Calculated properties

Formula, Symmetry, Case, Theory, Remark, Result, experiment
ZrGa2, Cmmm, "(010) surface, 19.5 Å film", LDA, doubtful: it includes the strain energy of another functional's geometry, γ_surf 1.48 J m⁻², -
KBa, Pm-3m, -, r²SCAN+D3(BJ), -, volume per atom 69.9 A^3/atom, -
CuPt-ordered GaP0.5As0.5, -, "neutral Ga-on-As antisite defect, 28 atoms per supercell, pure elements as reference", GGA-PBE, -, formation enthalpy 2.12 eV, -
ordered YSc0.5In0.5N2, I4/mmm, "neutral Y self-interstitial, 32 atoms per supercell, pure elements as reference", GGA-PBE, -, formation enthalpy 7.06 eV, -
Ru3Ga4, C2/m, -, GGA-PBEsol, -, formation energy per atom -0.04 eV/atom, -
NiCu, P-6m2, "Fe dopant on a Ni site (site 3 of 3), Fe doping level: 20%", GGA-PBE, "doubtful: the cells may be in different spin or electronic states, so their differences needn't come from the stated change", electronic DOS in a window of about ±0.4 eV centered on the Fermi energy 0.940 states/eV per atom; net μ_spin per cell 4.223 μB, -
PdZnAl4, I422, "(100) face, 9.3 Å thick film", GGA-PBE, -, γ_surf 1.00 J m⁻², -
TiNb2MnP2, Pmn21, -, r²SCAN+rVV10, -, electronic DOS in a window of about ±0.4 eV centered on the Fermi energy 0.446 states/eV per atom; spin polarization P close to the Fermi level 3.44 %; maximum spin magnetic moment on a single atom 2.587 μB, -
PbSb2O6-type SrSb2O6, P-31m, -, GGA-PBEsol, -, volume per atom 14.5 A^3/atom, "volume = 14.35 Å³/atom (294 K, diffraction)"
TaW, Cmmm, -, LDA, -, unit cell dimension a 3.184 angstrom; lattice parameter b 4.542 angstrom; unit cell dimension c 4.466 angstrom; theoretical density 18.76 g/cm³; average nearest-neighbor distance 2.742 angstrom; shortest interatomic contact 2.742 angstrom, -
GaP, -, "(11-20)-oriented film, thickness of about 8 Å, with substitution of the outermost P by N", HSE06@PBE, -, computed band-gap energy 1.81 eV, -
TiSi2C3, P63mc, "N substituting for C (next to 4 Si), 5.56% N", GGA-PBEsol, doubtful, net μ_spin per cell 0.441 μB; maximum spin magnetic moment on a single atom 0.057 μB, -
LaAg2, Imma, "(110) face, 8.0 Å thick film", r²SCAN+SOC, -, E_vac − EF 3.26 eV, -
AgAl5, C2/m, "(100) face, 21.2 Å thick film", GGA-PBE, doubtful, electronic DOS in a window of about ±0.2 eV centered on the Fermi energy 0.380 states/eV per atom, -
GeSe2, I-42d, "neutral O interstitial, 24 atoms/cell", RPBE, -, computed largest eigenvalue gap in the neighborhood of the Fermi level 1.547 eV; computed HOMO-LUMO energy gap ΔEHL 1.547 eV, undoped GeSe2 (amorphous): optical gap = 2.2 eV (optical absorption)
chalcopyrite CdGeAs2, I-42d, -, SCAN, -, volume per atom 25.2 A^3/atom, -
AlInGa4As6, C222, -, rSCAN, -, directionally averaged hole effective mass (harmonic mean) 0.108 m0, -
B20 RuSi, -, "neutral Ru-on-Si antisite defect, 32-site supercell, μ_Si at the Si-rich limit", GGA-PBEsol, -, formation enthalpy 4.54 eV, -
Bi4Sb2Te9, -, sheet, HSEsol, -, computed band-gap energy 1.15 eV, -
SnS2, I-42d, -, CHGNet 0.3.0 (machine-learned potential), doubtful: it relaxed to a cell whose proportions differ from the given one's by over 8%, volume per atom 28.6 A^3/atom, -
Li2AuGa, F-43m, "(110) surface, 6.5 Å film", GGA-PBEsol, -, average nearest-neighbor distance 2.590 angstrom; slab thickness d between the centres of the outermost atoms 4.706 angstrom; shortest interatomic contact 2.503 angstrom, -
InN, F-43m, -, GGA-PBE, doubtful, bulk elastic modulus 121 GPa, "InN (wurtzite, P63mc): bulk modulus = 125 GPa (X-ray diffraction)"
TaWN2, Pmm2, "Bi dopant on a Ta site (site 2 of 2), sublattice concentration 1/6", GGA-PBE, -, energy of substitution 5.96 eV, -
Ti2CoAuGe2, Pmn21, "(100) surface, 7.6 Å film", GGA-PBEsol, -, CBM depth below vacuum 4.60 eV, -
fluorite-type CoSi2, Fm-3m, "(111) surface, 18.4 Å film", r²SCAN, -, electronic DOS in a window of about ±0.2 eV centered on the Fermi energy 0.451 states/eV per atom, -
TiW, Cmmm, "(010) surface, 11.3 Å film", GGA-PBE, -, E_vac − EF 4.12 eV, -
orthorhombic FeTe2, -, "(010) face, 6.3 Å thick film", GGA-PBE, doubtful, γ_surf 0.82 J m⁻², -
HfZr2S2Se4, P3m1, -, revTPSS, -, computed HOMO-LUMO energy gap ΔEHL 0.188 eV, -
In2GaAs2Sb, P3m1, "(11-20) surface, 4.3 Å film", GGA-PBEsol, -, computed lowest direct bandgap 1.517 eV, -
ordered AgAl0.5In0.5W2O8, P2, -, SCAN, -, average electron effective mass 3.11 m0, -
Ni3Al4, C2/m, "(001) face, 4.6 Å thick film", AM05, -, computed band-gap energy 0.00 eV, -
cubic SrF2, -, "Ag dopant on a Sr site, sublattice concentration 1/8", GGA-PBEsol, -, energy of substitution 9.36 eV, -